crystal & space group & functional & remark & magnetic moment [μB per atom] & lab value \\
\hline
NbMn & Pm-3m & r2SCAN & - & 0.0 & - \\
CaSbO2Cl & Cmcm & r2SCAN+rVV10 & - & 0.0 & - \\
Ba2YFe3O8 & P4/mmm & r2SCAN+U & - & 0.0 & - \\
ErTl & Pm-3m & r2SCAN & 4f moments left out & 0.0 & - \\
CaCd2Se3 & Cc & r2SCAN & - & 0.0 & - \\
Tb2MgTiO6 & P2_1/c & r2SCANh & 4f moments left out & 0.0 & - \\
Ra3Ga & P6_3/m & r2SCAN & - & 0.0 & - \\
HoCo2Ge2 & I4/mmm & r2SCAN & 4f moments left out & 0.0 & saturation moment per atom 1.78 μB (in a saturating field, along c, 1.85 K, SQUID magnetization isotherm up to 70 kOe) \\
BiInTeO6 & P312 & r2SCAN & - & 0.0 & - \\
Ba2UN3 & Cmme & r2SCAN & - & 0.0 & - \\
Ba2SrUO6 & R-3 & r2SCAN & - & 0.0 & - \\
Y6TeO12 & R-3 & HSE06 & - & 0.0 & - \\
Ag2CdSiSeS3 & Cm & r2SCAN & - & 0.0 & - \\
ordered ZnTe0.5S0.5 & I-42d & r2SCAN & - & 0.0 & - \\
Fe5Pd & Cmmm & r2SCAN & - & 2.4 & - \\
ScGaO3 & Pna2_1 & r2SCAN & - & 0.0 & - \\
Hf4CN & I4_1md & r2SCAN+rVV10 & - & 0.0 & - \\
RbSr2BiO5 & P2_1/c & r2SCAN+rVV10 & - & 0.0 & - \\
CaV2O5 & Pmmn & r2SCAN & - & 0.0 & - \\
K3ThF7 & Cm & r2SCAN & - & 0.0 & - \\
Sc2RhCu & Pmma & r2SCAN & - & 0.0 & - \\
SnNb2O6 (tin niobate) & C2/c & r2SCANh & - & 0.0 & - \\
Fe3Zn5 & Cmmm & r2SCAN & - & 0.9 & - \\
CdZn2Te3 & Imm2 & HSEsol & - & 0.0 & - \\
Mg3Se2S & Cmc2_1 & HSE06 & - & 0.0 & - \\
KPO2F2 (potassium difluorophosphate) & Pnma & r2SCAN & - & 0.0 & - \\
BaAu2Sn2 & P4/nmm & r2SCAN & - & 0.0 & - \\
TaNb12Al3 & Pmmm & r2SCAN & - & 0.0 & - \\
Co4GeB & Pnma & r2SCAN & the magnetic order is undecided & 0.0 & - \\
Sr3La4O9 & Cc & HSE06 & - & 0.0 & - \\
ordered Sr0.5Ca0.5O2 & C2/m & r2SCANh & - & 0.0 & - \\
ScMgIn & P63/mmc & r2SCAN & - & 0.0 & - \\